First-principles data

Crystal	Space group	System	Theory	Computed band gap [eV]	experimental value
tetragonal RhVTa2	P4/mmm, No. 123	-	optB88-vdW	0.0	-
tetragonal Cu2Ti3	I4/mmm, No. 139	at 4 GPa	SOGGA11	0.0	-
orthorhombic ScMgNO	Pmma, No. 51	-	SCAN	2.4	-
hexagonal BaFBr	P-6m2, No. 187	-	HSE	5.6	BaFBr (P4/nmm): band gap 8.3 eV (excitation spectrum threshold)
rhombohedral SiSTe	R-3m, No. 166	biaxial ε_∥ = +0.75%, (0001) plane	rVV10	0.0	-
tetragonal CuAu2	I4/mcm, No. 140	-	GGA-PBEsol	0.0	-
CsRbThPbS4	P2/m	-	B1WC	2.7	-
monoclinic Tl2HSeBr	P2_1/m, No. 11	biaxial ε_∥ = +1.2%, (001) plane	HSE	2.2	-
Ag2InGaF6	C2/m	on the lattice of Ag2AuGaF6	HSE	2.3	-
tetragonal GaScY	P4/nmm, No. 129	fixed YScSn cell	HSE	0.0	-
trigonal ordered Al0.125Ga0.875N	P3m1, No. 156	-	r²SCAN+rVV10	2.6	-
rhombohedral KBrCl2	R-3m, No. 166	under +3% shear between [1-100] and [0001]	PBEsol0	4.6	-
orthorhombic ordered Ge0.5Sn0.5O2	Pmmm, No. 47	-	CAM-B3LYP	5.9	-
ZrV4W	F-43m	on the lattice of TiV4W	optB88-vdW	0.0	-
rhombohedral Mg2HgBeSe4	R3m, No. 160	fixed BeHgMg2S4 cell	r²SCAN+D4	1.6	-
tetragonal W2VB2	P4/mbm, No. 127	-	HSE	0.0	-